compound, space group, method, volume [Å3/atom], experiment
Ti₃AlCrN₅, "Cm, #8", DFT-r2SCAN, 9, -
Na2SrV4O12, P4/nbm, DFT-PBE, 15, volume = 14.77 Å³/atom (diffraction)
HInO₂, "Pmn2₁, #31", SevenNet-l3i5 (machine-learned potential), 10, volume = 9.80 Å³/atom (diffraction)
LuNi₂B₂C, "I4/mmm, #139", DFT-r2SCAN, 10, -
In3Ga3Sb2As4, Cm, DFT (LDA), 27, -
MoSeTe, "C2/m, #12", DFT (LDA), 22, -
ScAlO3, C2/m, DFT-r2SCAN, 11, "ScAlO3 (Pnma): volume = 9.30 Å³/atom (293 K, diffraction)"
Hf3ZrSi4S4, I4mm, PET-OMat-S+D3(BJ) (machine-learned potential), 16, -